Relaxed structures from a DFT study of Re on Cd's site in CdS (F-43m)

They can include metastable forms and reference structures, such as a clean host or a free molecule. Learned potentials proposed many of the starting structures, and made any amorphous part.

A periodic cell (Cd26ReS27, charge +3, atomic moments summing to 1.7 μB), relaxed in r2SCAN:
54
Lattice="-8.8163 0 8.8163 0 8.8163 8.8163 -8.8163 8.8163 0" pbc="T T T"
Cd -3.026 3.027 0.111
Cd -5.824 5.825 0.092
Cd -5.873 2.943 2.944
Cd -2.945 5.876 2.945
Cd -2.994 0.094 2.999
Cd -0.106 3.024 3.023
Cd -8.722 5.812 3.005
Cd -5.807 8.72 3.01
S -4.406 4.4 4.41
S -7.359 7.357 4.428
S -10.267 10.267 4.43
Cd -5.811 0.093 5.812
Cd -8.71 3.018 5.798
Cd -0.092 5.822 5.819
Cd -3.022 8.714 5.796
Cd -2.941 2.945 5.875
Cd -11.739 5.905 5.895
Cd -5.87 5.874 5.872
Cd -8.813 8.818 5.926
Cd -5.902 11.746 5.9
S -10.284 7.345 7.347
S -7.346 10.283 7.347
S -7.362 4.425 7.363
S -4.426 7.358 7.362
S -13.203 10.265 7.363
S -10.268 13.202 7.363
Cd -5.797 3.018 8.71
Cd -2.991 5.825 8.726
Cd -8.816 5.932 8.816
Cd -11.706 8.818 8.818
Cd -5.925 8.82 8.814
Cd -8.815 11.711 8.817
Re -8.811 17.605 8.82
S -16.35 10.105 10.094
S -10.12 16.327 10.122
S -10.269 4.426 10.272
S -7.346 7.346 10.286
S -13.205 7.358 10.274
S -10.284 10.283 10.286
S -4.426 10.265 10.272
S -13.219 13.228 10.296
S -7.36 13.2 10.273
Cd -5.893 5.906 11.736
Cd -8.818 8.82 11.706
Cd -11.736 11.744 11.729
S -10.271 7.36 13.207
S -13.228 10.312 13.222
S -7.361 10.265 13.207
S -16.148 13.23 13.228
S -10.302 13.223 13.224
S -13.22 16.158 13.222
S -13.23 13.23 16.15
S -16.324 16.328 16.327
S -10.091 10.097 16.361

A periodic cell (Cd26ReS27, charge +1), relaxed in r2SCAN with forces of up to 0.15 eV/Å left:
54
Lattice="-8.8163 0 8.8163 0 8.8163 8.8163 -8.8163 8.8163 0" pbc="T T T"
Cd -2.929 2.933 0.016
Cd -5.869 5.873 0.012
Cd -2.922 0.01 2.922
Cd -5.865 2.937 2.936
Cd -0.011 2.931 2.925
Cd -8.782 5.869 2.936
Cd -5.865 8.787 2.936
S -4.402 4.403 4.404
S -7.345 7.346 4.405
S -10.272 10.27 4.399
Cd -5.87 0.009 5.87
Cd -8.786 2.932 5.874
Cd -2.935 2.938 5.865
Cd -11.74 5.882 5.873
Cd -5.872 5.877 5.873
Cd -0.014 5.876 5.87
Cd -8.813 8.819 5.886
Cd -2.937 8.786 5.867
Cd -5.881 11.749 5.879
S -7.347 4.401 7.347
S -10.281 7.338 7.34
S -4.403 7.345 7.349
S -13.217 10.271 7.343
S -7.341 10.278 7.343
S -10.275 13.213 7.345
Cd -5.874 2.933 8.785
Cd -8.81 5.896 8.809
Cd -2.926 5.881 8.79
Cd -11.735 8.821 8.808
Cd -5.886 8.819 8.812
Cd -8.813 11.743 8.812
Re -8.812 17.604 8.806
S -16.294 10.13 10.134
S -10.134 16.282 10.148
S -10.27 4.4 10.273
S -13.214 7.344 10.274
S -7.338 7.339 10.282
S -10.281 10.279 10.282
S -4.399 10.269 10.275
S -13.216 13.216 10.267
S -7.341 13.209 10.276
Cd -11.749 5.874 11.748
Cd -5.873 5.882 11.739
Cd -8.809 8.822 11.734
Cd -11.745 11.756 11.74
S -10.273 7.345 13.215
S -13.215 10.285 13.219
S -7.342 10.271 13.218
S -16.159 13.215 13.216
S -10.273 13.211 13.22
S -13.212 16.163 13.214
S -13.213 13.212 16.159
S -10.137 10.137 16.296
S -16.285 16.285 16.292

A periodic cell (Cd26ReS27, charge +1, atomic moments summing to 1.6 μB), relaxed in r2SCAN with forces of up to 0.12 eV/Å left:
54
Lattice="-8.8163 0 8.8163 0 8.8163 8.8163 -8.8163 8.8163 0" pbc="T T T"
Cd -5.895 5.9 0.027
Cd -2.92 0.021 2.938
Cd -5.877 2.942 2.937
Cd -8.789 5.895 2.947
Cd -2.932 5.858 2.927
Cd -5.83 8.775 2.999
Cd -8.829 11.761 2.961
S -4.406 4.397 4.409
S -7.346 7.335 4.433
S -10.268 10.275 4.418
Cd -2.989 8.782 5.818
Cd -5.894 0.021 5.878
Cd -2.937 2.946 5.882
Cd -11.757 5.892 5.885
Cd -5.879 5.856 5.895
Cd -8.809 8.817 5.902
Cd -5.885 11.767 5.895
S -10.268 13.228 7.348
S -7.364 4.372 7.361
S -10.286 7.338 7.351
S -4.41 7.342 7.351
S -13.228 10.271 7.353
S -7.343 10.287 7.354
Re -8.819 0.096 8.812
Cd -8.816 5.889 8.814
Cd -2.914 5.904 8.796
Cd -11.744 8.818 8.818
Cd -5.889 8.818 8.814
Cd -14.694 11.741 8.816
Cd -8.814 11.752 8.817
Cd -2.949 11.75 8.816
S -10.116 16.329 10.127
S -16.22 10.083 10.236
S -10.268 4.374 10.272
S -13.214 7.341 10.287
S -7.346 7.337 10.282
S -10.287 10.287 10.28
S -4.401 10.269 10.281
S -13.219 13.235 10.266
S -7.357 13.224 10.289
Cd -5.876 5.891 11.745
Cd -8.822 8.819 11.728
Cd -11.75 11.767 11.734
S -10.282 7.341 13.206
S -13.225 10.327 13.223
S -7.362 10.274 13.218
S -16.162 13.234 13.23
S -10.293 13.234 13.217
S -13.224 16.178 13.224
Cd -8.841 5.901 14.69
Cd -8.808 11.765 14.664
S -10.235 10.107 16.21
S -13.231 13.237 16.176
S -16.316 16.328 16.339

A periodic cell (Cd26ReS27, charge -1), relaxed in r2SCAN:
54
Lattice="-8.8163 0 8.8163 0 8.8163 8.8163 -8.8163 8.8163 0" pbc="T T T"
Cd -8.813 5.92 2.907
Cd -8.778 11.713 2.943
S -4.4 4.393 4.403
S -7.332 7.332 4.411
S -10.275 10.257 4.402
Cd -11.755 5.884 5.87
Cd -5.882 5.854 5.888
Cd -8.802 8.806 5.878
Cd -11.747 11.748 5.869
S -7.346 4.343 7.347
S -10.269 7.323 7.35
S -4.401 7.335 7.336
S -13.217 10.257 7.339
S -7.342 10.278 7.348
S -10.278 13.222 7.342
Re -8.814 0.095 8.797
Cd -8.808 5.842 8.807
Cd -14.715 5.916 8.814
Cd -2.898 5.922 8.813
Cd -11.742 8.806 8.814
Cd -5.872 8.807 8.806
Cd -14.68 11.714 8.834
Cd -2.943 11.72 8.78
Cd -8.807 11.762 8.812
S -10.079 16.323 10.089
S -16.244 10.112 10.191
S -10.264 4.34 10.27
S -13.208 7.333 10.288
S -7.346 7.323 10.269
S -10.275 10.28 10.276
S -4.392 10.255 10.281
S -13.21 13.235 10.261
S -7.34 13.222 10.285
Cd -11.73 5.845 11.731
Cd -8.814 8.807 11.74
Cd -5.866 11.746 11.745
Cd -11.744 11.767 11.74
Cd -11.694 17.587 11.702
Cd -14.661 8.818 11.776
Cd -14.683 14.698 11.751
S -10.284 7.332 13.21
S -13.22 10.332 13.219
S -7.336 10.258 13.216
S -16.167 13.236 13.227
S -10.277 13.238 13.208
S -13.217 16.183 13.217
Cd -8.808 5.922 14.719
Cd -11.775 8.822 14.655
Cd -8.834 11.727 14.663
Cd -14.696 11.768 14.698
Cd -14.736 17.592 14.734
S -10.195 10.134 16.231
S -13.226 13.235 16.168
S -16.341 16.319 16.352

A periodic cell (Cd26ReS27, charge -1, atomic moments summing to 1.3 μB), relaxed in r2SCAN:
54
Lattice="-8.8163 0 8.8163 0 8.8163 8.8163 -8.8163 8.8163 0" pbc="T T T"
Cd -5.862 2.91 2.951
S -4.407 4.401 4.41
S -7.346 7.339 4.393
S -10.275 10.278 4.385
Cd -8.848 2.95 5.896
Cd -11.767 5.906 5.867
Cd -5.87 5.895 5.879
Cd -8.813 8.819 5.862
Cd -11.768 11.729 5.867
Cd -8.803 14.699 5.917
S -7.341 4.412 7.344
S -10.284 7.351 7.349
S -7.341 10.273 7.344
S -10.294 13.189 7.339
S -4.381 7.343 7.352
S -13.252 10.277 7.357
Re -8.819 0.019 8.811
Cd -11.731 2.949 8.784
Cd -8.816 5.878 8.817
Cd -11.772 8.819 8.818
Cd -5.86 8.819 8.812
Cd -8.817 11.749 8.816
Cd -11.709 14.703 8.832
Cd -5.915 14.697 8.806
Cd -14.726 11.754 8.853
S -10.097 16.243 10.117
S -16.297 10.184 10.159
S -10.29 4.413 10.293
S -13.244 7.341 10.285
S -7.346 7.353 10.285
S -10.29 10.273 10.29
S -4.377 10.276 10.277
S -13.224 13.239 10.284
S -7.335 13.185 10.297
Cd -14.724 8.847 11.728
Cd -17.599 11.758 11.729
Cd -8.823 14.694 11.722
Cd -11.681 17.592 11.685
Cd -11.759 5.897 11.761
Cd -5.866 5.905 11.764
Cd -8.82 8.819 11.77
Cd -11.762 11.765 11.751
S -10.282 7.342 13.247
S -13.225 10.291 13.224
S -16.157 13.239 13.224
S -10.299 13.236 13.222
S -13.224 16.223 13.224
S -7.355 10.278 13.251
Cd -11.725 8.854 14.721
Cd -14.694 11.765 14.689
Cd -14.765 17.592 14.764
S -13.226 13.238 16.156
S -10.157 10.205 16.288
S -16.337 16.241 16.343

A periodic cell (Cd26ReS27, charge +5), relaxed in r2SCAN with forces of up to 0.29 eV/Å left:
54
Lattice="-8.8163 0 8.8163 0 8.8163 8.8163 -8.8163 8.8163 0" pbc="T T T"
Cd -5.757 5.74 0.143
Cd -3.14 3.122 0.16
Cd -2.951 5.86 2.93
Cd -3.094 0.151 3.078
Cd -0.181 3.104 3.105
Cd -8.672 5.74 3.062
Cd -5.72 8.648 3.097
S -4.411 4.378 4.407
S -7.374 7.356 4.421
S -10.257 10.236 4.421
Cd -5.74 0.151 5.723
Cd -8.655 3.123 5.679
Cd -0.169 5.733 5.73
Cd -3.132 8.644 5.685
Cd -11.737 5.914 5.896
Cd -5.884 5.861 5.871
Cd -8.816 8.802 5.945
Cd -11.759 11.734 5.877
Cd -5.929 11.728 5.904
S -10.293 7.33 7.34
S -7.353 10.272 7.341
S -7.388 4.404 7.37
S -4.431 7.359 7.361
S -13.215 10.235 7.377
S -10.265 13.186 7.369
Cd -5.711 3.104 8.639
Cd -3.082 5.736 8.655
Cd -8.824 5.944 8.809
Cd -11.688 8.802 8.817
Cd -5.957 8.804 8.803
Cd -8.82 11.676 8.813
Re -8.821 17.61 8.813
S -16.402 10.045 10.046
S -10.082 16.368 10.066
S -10.265 4.405 10.244
S -4.43 10.241 10.242
S -7.354 7.334 10.279
S -13.216 7.357 10.257
S -10.293 10.271 10.28
S -13.224 13.225 10.319
S -7.376 13.186 10.258
Cd -5.915 5.909 11.719
Cd -8.83 8.804 11.676
Cd -11.728 11.728 11.704
Cd -5.883 11.737 11.75
S -10.277 7.359 13.199
S -7.391 10.241 13.203
S -13.238 10.343 13.21
S -16.133 13.225 13.224
S -10.343 13.232 13.2
S -13.234 16.121 13.216
S -13.25 13.232 16.105
S -10.055 10.036 16.399
S -16.382 16.368 16.372

A periodic cell (Cd26ReS27, atomic moments summing to 0.7 μB), relaxed in r2SCAN:
54
Lattice="-8.8163 0 8.8163 0 8.8163 8.8163 -8.8163 8.8163 0" pbc="T T T"
Cd -5.866 2.932 2.933
Cd -8.803 5.901 2.914
Cd -5.85 8.803 2.952
S -4.402 4.399 4.405
S -7.337 7.335 4.409
S -10.275 10.267 4.398
Cd -2.934 2.935 5.868
Cd -11.748 5.881 5.869
Cd -5.879 5.866 5.885
Cd -8.808 8.814 5.876
S -7.348 4.369 7.349
S -10.276 7.334 7.343
S -4.4 7.338 7.342
S -13.221 10.266 7.341
S -7.341 10.278 7.344
S -10.277 13.219 7.342
Re -8.812 0.056 8.803
Cd -14.706 5.9 8.812
Cd -8.81 5.87 8.809
Cd -2.903 5.91 8.81
Cd -11.744 8.815 8.812
Cd -5.874 8.815 8.808
Cd -14.696 11.722 8.822
Cd -8.81 11.756 8.811
S -10.101 16.302 10.119
S -16.245 10.108 10.191
S -10.268 4.369 10.272
S -13.211 7.334 10.281
S -7.341 7.333 10.277
S -10.278 10.28 10.279
S -4.391 10.265 10.277
S -13.213 13.225 10.261
S -7.338 13.216 10.281
Cd -11.74 5.862 11.741
Cd -5.868 5.88 11.745
Cd -8.812 8.816 11.742
Cd -17.611 11.723 11.74
Cd -11.745 11.764 11.741
Cd -11.709 17.61 11.713
S -10.277 7.335 13.215
S -13.218 10.311 13.216
S -7.339 10.266 13.223
S -16.164 13.223 13.219
S -10.273 13.225 13.212
S -13.215 16.176 13.216
Cd -8.809 5.903 14.709
Cd -11.769 8.807 14.662
Cd -8.822 11.732 14.685
Cd -14.694 11.759 14.694
Cd -14.72 17.608 14.72
S -10.193 10.126 16.235
S -13.219 13.223 16.164
S -16.317 16.299 16.327
Cd -11.742 11.728 17.61

A periodic cell (Cd26ReS27, atomic moments summing to 2.3 μB), relaxed in r2SCAN with forces of up to 0.11 eV/Å left:
54
Lattice="-8.8163 0 8.8163 0 8.8163 8.8163 -8.8163 8.8163 0" pbc="T T T"
S -4.402 4.389 4.403
S -7.34 7.332 4.388
S -10.257 10.268 4.375
Cd -11.778 11.697 5.849
Cd -8.812 2.986 5.862
Cd -11.769 5.914 5.863
Cd -5.85 5.9 5.865
Cd -8.801 8.812 5.862
Cd -8.839 14.654 5.869
S -7.339 4.43 7.338
S -4.359 7.336 7.342
S -10.287 7.358 7.339
S -7.323 10.26 7.337
S -10.28 13.146 7.317
S -13.267 10.263 7.351
Cd -11.718 2.962 8.788
Cd -5.896 2.963 8.823
Cd -8.81 5.907 8.81
Re -17.615 8.831 8.815
Cd -11.778 8.812 8.813
Cd -5.839 8.813 8.804
Cd -8.811 11.713 8.81
Cd -11.699 14.664 8.782
Cd -5.914 14.663 8.831
S -10.089 16.189 10.117
S -16.268 10.22 10.204
S -10.278 4.43 10.283
S -13.257 7.337 10.278
S -7.329 7.36 10.28
S -10.297 10.26 10.285
S -4.348 10.267 10.266
S -7.333 13.146 10.297
S -13.211 13.237 10.278
Cd -14.718 8.843 11.737
Cd -11.761 11.75 11.746
Cd -8.778 14.655 11.74
Cd -11.656 17.583 11.677
Cd -8.81 2.983 11.756
Cd -11.771 5.899 11.754
Cd -5.851 5.912 11.753
Cd -8.818 8.814 11.756
Cd -5.841 11.697 11.767
S -10.279 7.335 13.232
S -13.212 10.275 13.22
S -7.36 10.271 13.245
S -16.125 13.232 13.222
S -10.306 13.238 13.212
S -13.217 16.227 13.217
Cd -11.709 8.847 14.708
Cd -14.674 11.746 14.689
Cd -14.783 17.581 14.755
S -10.152 10.215 16.243
S -13.22 13.235 16.153
S -16.344 16.182 16.316

A periodic cell (Cd26ReS27, atomic moments summing to 4.1 μB), relaxed in r2SCAN:
54
Lattice="-8.8163 0 8.8163 0 8.8163 8.8163 -8.8163 8.8163 0" pbc="T T T"
Cd -11.727 8.813 2.914
S -4.401 4.396 4.402
S -7.339 7.339 4.391
S -10.27 10.273 4.396
Cd -8.813 2.943 5.882
Cd -2.941 2.921 5.863
Cd -11.754 5.89 5.868
Cd -5.861 5.891 5.863
Cd -8.805 8.812 5.866
Cd -8.816 14.68 5.871
S -7.338 4.416 7.337
S -10.283 7.347 7.34
S -4.382 7.338 7.338
S -13.229 10.274 7.345
S -7.33 10.268 7.338
S -10.276 13.192 7.338
Cd -11.73 2.94 8.805
Cd -5.885 2.943 8.808
Cd -8.809 5.893 8.808
Cd -11.76 8.814 8.813
Cd -5.852 8.813 8.803
Cd -8.81 11.73 8.811
Cd -11.737 14.681 8.8
Cd -5.876 14.681 8.816
Re -8.802 17.595 8.812
S -16.218 10.232 10.216
S -10.232 16.177 10.234
S -10.278 4.414 10.281
S -13.232 7.341 10.282
S -7.333 7.348 10.277
S -10.288 10.27 10.286
S -4.387 10.276 10.275
S -13.22 13.217 10.278
S -7.339 13.195 10.281
Cd -8.808 2.941 11.737
Cd -5.866 5.889 11.746
Cd -14.705 8.837 11.736
Cd -8.803 14.683 11.744
Cd -11.758 5.889 11.753
Cd -8.813 8.813 11.751
Cd -5.864 11.738 11.754
Cd -11.754 11.757 11.752
S -10.278 7.339 13.227
S -13.214 10.274 13.22
S -7.348 10.274 13.226
S -16.148 13.215 13.212
S -10.284 13.217 13.223
S -13.217 16.171 13.216
Cd -11.727 8.837 14.703
Cd -5.891 8.811 14.702
Cd -14.683 11.754 14.685
S -10.206 10.227 16.225
S -13.211 13.215 16.155
S -16.2 16.173 16.2

A periodic cell (Cd26ReS27, charge +2, atomic moments summing to 0.9 μB), relaxed in r2SCAN with forces of up to 0.12 eV/Å left:
54
Lattice="-8.8163 0 8.8163 0 8.8163 8.8163 -8.8163 8.8163 0" pbc="T T T"
Cd -2.96 2.97 0.054
Cd -5.855 5.851 0.052
Cd -5.875 2.943 2.943
Cd -2.942 5.881 2.939
Cd -2.955 0.052 2.967
Cd -0.058 2.987 2.981
Cd -8.768 5.85 2.971
Cd -5.85 8.764 2.973
S -4.406 4.405 4.409
S -7.359 7.351 4.416
S -10.266 10.276 4.416
Cd -5.857 0.051 5.849
Cd -8.758 2.985 5.837
Cd -0.048 5.854 5.846
Cd -2.971 8.762 5.841
Cd -2.94 2.944 5.875
Cd -11.751 5.898 5.89
Cd -5.874 5.879 5.878
Cd -8.814 8.823 5.909
Cd -5.883 11.752 5.894
S -10.288 7.345 7.346
S -7.342 10.286 7.348
S -7.362 4.411 7.357
S -4.409 7.354 7.359
S -13.223 10.273 7.356
S -10.268 13.215 7.351
Cd -5.859 2.968 8.766
Cd -8.816 5.916 8.815
Cd -2.958 5.852 8.766
Cd -11.731 8.824 8.814
Cd -5.902 8.825 8.817
Cd -8.816 11.733 8.816
Re -8.813 17.616 8.819
S -16.31 10.118 10.122
S -10.16 16.316 10.123
S -10.27 4.413 10.278
S -7.343 7.345 10.287
S -13.22 7.355 10.277
S -10.288 10.285 10.285
S -4.407 10.272 10.279
S -13.227 13.222 10.282
S -7.36 13.214 10.284
Cd -5.881 5.899 11.74
Cd -8.818 8.824 11.722
Cd -11.751 11.751 11.736
S -10.271 7.354 13.219
S -13.224 10.296 13.224
S -7.364 10.274 13.22
S -16.148 13.226 13.227
S -10.301 13.222 13.223
S -13.222 16.166 13.224
S -13.22 13.221 16.165
S -10.137 10.114 16.333
S -16.287 16.314 16.328

A periodic cell (Cd26ReS27, charge +2, atomic moments summing to 2.4 μB), relaxed in r2SCAN with forces of up to 0.15 eV/Å left:
54
Lattice="-8.8163 0 8.8163 0 8.8163 8.8163 -8.8163 8.8163 0" pbc="T T T"
Cd -2.983 2.968 0.032
Cd -5.852 5.878 0.058
Cd -5.878 2.945 2.934
Cd -2.931 5.85 2.931
Cd -2.971 0.072 2.975
Cd -0.038 2.969 2.986
Cd -8.759 5.874 2.969
Cd -5.806 8.75 3.014
S -4.405 4.39 4.41
S -7.343 7.341 4.436
S -10.266 10.269 4.422
Cd -5.844 0.072 5.841
Cd -8.782 2.972 5.825
Cd -0.057 5.877 5.85
Cd -3.011 8.759 5.801
Cd -5.881 5.849 5.89
Cd -11.745 5.898 5.889
Cd -8.806 8.816 5.912
Cd -11.752 11.762 5.885
Cd -5.891 11.76 5.893
S -4.424 7.348 7.347
S -7.345 10.291 7.349
S -7.369 4.372 7.368
S -10.283 7.339 7.35
S -13.216 10.267 7.367
S -10.27 13.228 7.361
Re -8.818 0.064 8.816
Cd -5.84 2.961 8.781
Cd -8.817 5.902 8.815
Cd -2.962 5.878 8.76
Cd -11.722 8.816 8.825
Cd -5.909 8.817 8.808
Cd -8.814 11.739 8.818
S -10.117 16.338 10.133
S -16.233 10.064 10.222
S -10.263 4.373 10.264
S -13.201 7.345 10.289
S -7.348 7.339 10.282
S -10.285 10.29 10.285
S -4.413 10.269 10.267
S -13.219 13.235 10.283
S -7.357 13.227 10.277
Cd -5.888 5.898 11.741
Cd -8.824 8.817 11.72
Cd -11.744 11.76 11.737
S -10.285 7.346 13.203
S -13.226 10.323 13.223
S -7.364 10.27 13.214
S -16.159 13.236 13.233
S -10.294 13.236 13.215
S -13.224 16.166 13.224
S -10.217 10.082 16.225
S -13.232 13.238 16.162
S -16.32 16.339 16.328

A periodic cell (Cd26ReS27, charge +4, atomic moments summing to 0.8 μB), relaxed in r2SCAN with forces of up to 0.24 eV/Å left:
54
Lattice="-8.8163 0 8.8163 0 8.8163 8.8163 -8.8163 8.8163 0" pbc="T T T"
Cd -3.053 3.058 0.123
Cd -5.809 5.8 0.103
Cd -5.877 2.942 2.936
Cd -2.96 5.882 2.929
Cd -3.026 0.121 3.036
Cd -0.156 3.108 3.097
Cd -8.69 5.767 3.054
Cd -5.76 8.695 3.062
S -4.409 4.399 4.407
S -7.365 7.362 4.424
S -10.254 10.262 4.426
Cd -8.682 3.083 5.731
Cd -5.791 0.12 5.77
Cd -0.13 5.783 5.768
Cd -3.055 8.699 5.754
Cd -2.944 2.937 5.874
Cd -11.745 5.916 5.903
Cd -5.871 5.88 5.877
Cd -8.81 8.819 5.939
Cd -5.9 11.742 5.912
S -10.289 7.345 7.345
S -7.342 10.284 7.348
S -7.376 4.421 7.362
S -4.414 7.367 7.364
S -13.22 10.256 7.365
S -10.263 13.201 7.358
Cd -5.771 3.059 8.683
Cd -3.015 5.796 8.701
Cd -8.817 5.944 8.813
Cd -11.704 8.821 8.814
Cd -5.93 8.819 8.812
Cd -8.819 11.702 8.814
S -16.358 10.071 10.044
S -10.126 16.366 10.059
S -10.265 4.424 10.262
S -7.343 7.345 10.284
S -13.225 7.37 10.259
S -10.291 10.283 10.283
S -4.414 10.258 10.263
S -13.221 13.231 10.296
S -7.372 13.204 10.267
Cd -5.89 5.915 11.724
Cd -8.824 8.817 11.692
Cd -11.74 11.741 11.713
S -10.276 7.361 13.199
S -13.226 10.329 13.223
S -7.378 10.264 13.202
S -16.121 13.241 13.238
S -10.333 13.231 13.214
S -13.222 16.15 13.221
S -13.231 13.233 16.144
S -10.094 10.074 16.382
S -16.33 16.358 16.369
Re -17.629 17.625 17.625

A periodic cell (Cd63ReS64, charge +3, atomic moments summing to 1.7 μB), relaxed in r2SCAN:
128
Lattice="-11.755 0 11.755 0 11.755 11.755 -11.755 11.755 0" pbc="T T T"
Cd -5.883 5.883 -0.001
Cd -3.025 3.023 0.106
Cd -8.751 8.749 0.093
Cd -3.008 0.093 3.01
Cd -5.901 2.955 2.957
Cd -0.103 3.022 3.023
Cd -8.8 5.855 2.956
Cd -2.957 5.903 2.957
Cd -11.661 8.742 3.012
Cd -5.856 8.8 2.956
Cd -8.742 11.656 3.015
S -4.404 4.402 4.406
S -7.349 7.346 4.407
S -10.3 10.297 4.428
S -13.208 13.206 4.429
Cd -5.876 -0.001 5.877
Cd -8.799 2.954 5.855
Cd -2.955 2.955 5.901
Cd -11.758 5.879 5.877
Cd -5.877 5.876 5.878
Cd 0.001 5.882 5.881
Cd -14.691 8.822 5.901
Cd -8.8 8.799 5.901
Cd -2.957 8.8 5.855
Cd -11.753 11.755 5.949
Cd -8.822 14.693 5.902
S -10.295 7.342 7.347
S -7.345 10.293 7.346
S -16.164 13.213 7.346
S -13.215 16.163 7.346
S -7.35 4.401 7.351
S -4.406 7.347 7.35
S -13.229 10.278 7.36
S -10.279 13.229 7.361
Cd -8.742 0.093 8.743
Cd -11.652 3.018 8.736
Cd -0.094 8.747 8.748
Cd -3.023 11.652 8.734
Cd -5.854 2.955 8.8
Cd -14.691 5.902 8.82
Cd -8.799 5.901 8.8
Cd -2.955 5.856 8.801
Cd -17.611 8.822 8.821
Cd -11.747 8.825 8.824
Cd -5.901 8.799 8.8
Cd -8.824 11.747 8.825
Cd -14.686 11.763 8.825
Cd -11.764 14.688 8.825
Cd -5.904 14.694 8.821
Cd -8.822 17.613 8.821
S -10.302 4.425 10.302
S -7.345 7.343 10.296
S -13.231 7.358 10.28
S -16.151 10.278 10.281
S -10.287 10.285 10.288
S -4.427 10.297 10.302
S -19.083 13.205 10.302
S -13.223 13.222 10.288
S -7.36 13.229 10.28
S -10.28 16.15 10.28
S -16.165 16.163 10.296
S -13.209 19.082 10.301
Cd -8.735 3.018 11.653
Cd -3.005 8.748 11.664
Cd -8.824 8.825 11.748
Cd -14.686 14.687 11.747
Cd -5.874 5.881 11.757
Cd -11.755 5.95 11.755
Cd -14.687 8.825 11.764
Cd -17.563 11.755 11.758
Cd -11.755 11.756 11.755
Cd -5.948 11.757 11.754
Cd -8.825 14.688 11.764
Cd -11.755 17.564 11.756
Re -11.753 23.494 11.758
S -22.225 13.043 13.04
S -13.054 22.211 13.055
S -13.209 4.426 13.21
S -16.165 7.343 13.216
S -10.28 7.358 13.231
S -19.084 10.297 13.211
S -13.223 10.285 13.224
S -7.358 10.279 13.23
S -16.151 13.229 13.232
S -10.287 13.221 13.224
S -4.427 13.205 13.211
S -19.118 16.147 13.237
S -13.23 16.149 13.231
S -7.345 16.162 13.217
S -16.143 19.12 13.236
S -10.3 19.08 13.211
Cd -8.819 5.903 14.69
Cd -11.764 8.825 14.687
Cd -5.899 8.822 14.69
Cd -14.687 11.747 14.687
Cd -8.824 11.764 14.686
Cd -17.61 14.692 14.69
Cd -11.747 14.687 14.686
Cd -14.69 17.611 14.689
S -19.122 13.238 16.145
S -22.028 16.148 16.148
S -13.237 19.117 16.147
S -16.144 22.029 16.146
S -13.215 7.344 16.166
S -16.166 10.294 16.166
S -10.28 10.279 16.152
S -13.232 13.229 16.151
S -7.345 13.212 16.166
S -16.166 16.165 16.165
S -10.295 16.162 16.167
S -19.1 19.101 16.165
Cd -8.82 8.822 17.61
Cd -17.636 11.759 17.631
Cd -11.758 11.756 17.562
Cd -14.691 14.693 17.609
Cd -17.633 17.636 17.632
S -13.21 10.298 19.084
S -16.149 13.239 19.119
S -10.301 13.205 19.084
S -13.238 16.144 19.12
S -19.101 16.167 19.101
S -22.029 19.121 19.121
S -16.165 19.1 19.101
S -19.117 22.028 19.118
S -16.15 16.148 22.029
S -19.123 19.121 22.03
S -13.038 13.038 22.231
S -22.211 22.212 22.211
